DFT results

LuAsO4 (lutetium arsenate) (space group I41/a) by r2SCAN => conduction-band density of states effective mass 0.43 m0, m*e along the lightest axis 0.43 m0, m*e along the heaviest axis 0.48 m0, energy separation to the next conduction band at the CBM 2.13 eV, hole density-of-states effective mass 8.52 m0, lowest hole effective mass in any crystal direction 2.54 m0
Ba3Ga3Ge2TaO14 (space group P321) by r²SCAN, of the electrons alone, at long wavelengths => index of refraction (n) 1.855, birefringence 0.041
GaMg (space group Pmma) by r2SCAN => net magnetization 0.00 μB/atom
SnKSb (space group P63mc) by DD-RSH-CAM with spin-orbit coupling => computed difference between the lowest direct and fundamental band gaps (E_dir − Eg) in DD-RSH-CAM 0.09 eV
Sn3YSb4 (space group Pm-3m) by PBE => average volume per atom 30.3 Å³/atom
LiSiON (space group Pnma) by HSE06 => computed E_gap 6.74 eV
boron oxide-I by r²SCAN+rVV10 => frequency of the lowest-lying optic mode at the zone centre 128 1/cm, maximum phonon frequency ω_max at Γ (with NAC) 1591 1/cm
Be4RuNiTi2 (space group P4/mmm) by PBE => net magnetization 0.00 μB/atom
In3O6B (space group P63/m) by r2SCAN => net magnetization 0.00 μB/atom
CuTe2Br (space group P21/c) by HSE06 => computed E_gap 1.29 eV [measured: optical gap 1.2 eV (single crystal, 298 K, spectral reflectance)]
Al2CuIr (space group Cmme) by r2SCAN => net magnetization 0.00 μB/atom
Fe3Ge (space group Fm-3m), double counting: fixed, kelvin: 600 by PBEsol+DMFT at 600 K with a fixed double counting => percentage of magnetic-ion-derived states at the poorer edge of the DMFT gap Eg, reported as 0 if Eg is zero or set by a wide band 0.0 %
PdCa2 (space group I4/mmm) by r2SCAN => room-temperature resistivity 9.1 μΩ cm
ordered CsTe0.5Se1.5 (space group Cm) by r²SCAN+rVV10 => crystal density 4.26 g/cm³, E_hull (compound itself excluded from the hull) 55 meV per atom, cohesion energy 2.86 eV/atom
Na2Sn2O3 (space group R32) by HSE06 => computed direct band gap 2.32 eV, crystal density 4.43 g/cm³, E_hull (compound itself excluded from the hull) 126 meV per atom
NbHgO3 (space group I4122) by r²SCAN with independent particles and HSE06's gap, at 589 nm => birefringence Δn at 589 nm for a photon energy below the direct gap 0.211, refractive index at 589 nm (for photon energies below the direct gap) 2.48
LiAs4O6Br (space group C2/m) by r²SCAN+rVV10 => net magnetization 0.00 μB/atom
Hf2CrLiN4 (space group I-4m2) by r2SCAN => G-modulus 163.6 GPa, elastic modulus 394 GPa
Hg2TeS (space group I-42d) by r²SCAN+rVV10 => net magnetization 0.00 μB/atom
TiCa4N4 (space group P-1), start: r²SCAN by G0W0 from r²SCAN => min. Eg^dir (G0W0, r2SCAN start) 2.75 eV, G₀W₀/r²SCAN gap difference Eg(direct) − Eg(fundamental) 0.14 eV
SrCuP (space group P63/mmc) by HSE06 => computed direct band gap 1.05 eV
TiZr5 (space group P-62m) by PBEsol, Reuss's bound at 300 K => bulk modulus in the Reuss approximation at 300 K calculated with the PBEsol functional 98.2 GPa
CaBaAs (space group I4/mmm) by PBEsol => formation enthalpy -0.99 eV/atom
NbSbO4 (space group Cc) by HSE06 => computed direct band gap 3.62 eV [measured: NbSbO4 (Pna21): band gap 3.1 eV (powder, diffuse reflectance)]